Calculated properties

PBE+D3(BJ) run on 2H-SnS2 finished: a-axis lattice constant = 3.671 angstrom, lattice parameter c = 5.797 angstrom, theoretical density = 4.486 g/cm³, mean NN distance = 2.585 angstrom, average interlayer spacing = 5.797 angstrom; vs lab value: a = 3.65, c = 5.9 Å (1T layered), density 4.5 g/cm³ (288 to 298 K)
PBE run on orthorhombic VNbN2 [Pmm2, no. 25], Ta_V defect, 1 out of 8 finished: a-axis lattice constant = 2.790 angstrom, lattice parameter b = 2.880 angstrom, lattice parameter c = 4.969 angstrom, average distance from the impurity site to the 6 nearest atoms = 2.172 angstrom, change in average atomic volume = 1.522 %
PBEsol run on hexagonal AgScGe [P-62m, no. 189] finished: a-axis lattice constant = 6.813 angstrom, lattice parameter c = 3.997 angstrom, theoretical density = 6.990 g/cm³, mean NN distance = 2.682 angstrom, min. internuclear distance = 2.589 angstrom; vs lab value: a = 6.865 Å (Guinier powder X-ray diffraction)
PBE+D3(BJ) run on Sn2PtS2Se4 [Cm] finished: a-axis lattice constant = 13.03 angstrom, lattice parameter b = 3.756 angstrom, lattice parameter c = 8.585 angstrom